- hexagonal As₂O₃ (arsenic trioxide) (P6/mmm, No. 191): vdW-DF3-opt2 atomic volume 23.2 Å^3/atom [expt.: As2O3 (P21/c): volume 16.34 Å³/atom (298 K, diffraction)]
- orthorhombic ThRhC₂(102) surface (Amm2, No. 38): DFT (r2SCAN) surface formation energy 1.48 J/m²
- MgNi4Sb2 (P42/mnm): a learned potential, on a structure that the potential relaxed and DFT didn't volume of the MLFF-optimized structure without DFT optimization 15.34 Å^3/atom, formation energy from a machine-learning potential on its own relaxed structure without DFT relaxation -0.231 eV atom⁻¹, MLP-predicted formation energy with respect to competing phases for a structure relaxed by the MLP only, without DFT 103 meV atom⁻¹
- Pd3Tl (Pm-3m): DFT (r2SCAN) atomic volume 16.6 Å^3/atom [expt.: Pd3Tl (I4/mmm): volume 16.11 Å³/atom (diffraction)]